Simulation summary

Formula, Symmetry, System, Method, Remark, Result, experiment
Rh3Cu4Al5, Cmm2, -, PBEsol, -, V/N 13.5 Å³ per atom, -
GeSc2Se2Te2, #119, "+1.6% biaxial strain in the (001) plane, other dimensions held", r2SCAN, -, computed bandgap 0.40 eV, -
MgHgSe2, P63mc, -, HSE06@PBE, -, computed E_g (direct) 0.980 eV, -
yttrium niobate, #115, -, PBEsol, -, lowest optical-branch frequency at the BZ center (negative for an imaginary mode) -191.7 1/cm, -
Sc2As2SeS3Te2, -, "sheet, on the lattice of Sc2Sb2SeS3Te2", RPBE, doubtful, electron affinity 4.75 eV, -
InGa2As3, #156, -, PET-OMAD-S (machine-learned potential), -, lowest optical-branch frequency at the BZ center (negative for an imaginary mode) 39.48 1/cm, -
MnVO3, #161, -, MACE-MPA-0 (machine-learned potential), doubtful: it relaxed to a cell whose proportions differ from the given one's by over 8%, lowest optical-branch frequency at the BZ center (negative for an imaginary mode) -237.3 1/cm, -
bismuth sulfide, #166, -1.5% biaxial strain in the (0001) plane, vdW-DF-cx, -, computed E_g (direct) 0.780 eV, Bi2S3 (Pnma): smallest direct gap 1.7 eV (electrodeposited film)
rock-salt InN, Fm-3m, -, vdW-DF2, -, Hill shear modulus 74.01 GPa; isotropic Young's modulus in the Voigt–Reuss–Hill (VRH) scheme 180.2 GPa; C11 175.6 GPa; C12 71.51 GPa; C44 93.72 GPa; isotropic Poisson ratio (VRH) 0.217, -
KYHf2O6, P4/mmm, -, SevenNet-0 (machine-learned potential), -, formation energy -3.23 eV/atom, -
NaIn, #221, -, PBE, doubtful, ΔE relative to C2/m 17.76 meV atom⁻¹, -
NiAg3, #123, -, EAM (force field), -, lowest optical-branch frequency at the BZ center (negative for an imaginary mode) 84.50 1/cm, -
TiW2NbC4, #25, -, LAK, -, computed bandgap 0.00 eV, -
SnO, Pmn21, -0.5% uniaxial strain along [001], PBEsol+D3(BJ), doubtful: it relaxed to a cell whose proportions differ from the given one's by over 8%, V/N 16.3 Å³ per atom, "unstrained SnO (P4/nmm): volume 18.13 Å³/atom (296 K, diffraction)"
NbSSe, -, "freestanding sheet, -0.75% biaxial strain in its plane", GFN1-xTB (tight binding), -, computed bandgap 0.00 eV, -
SnHfSiO6, #17, P2221 order with 100% unlike pairs, revPBE, -, ΔE relative to the P2 configuration 2.519 meV atom⁻¹, -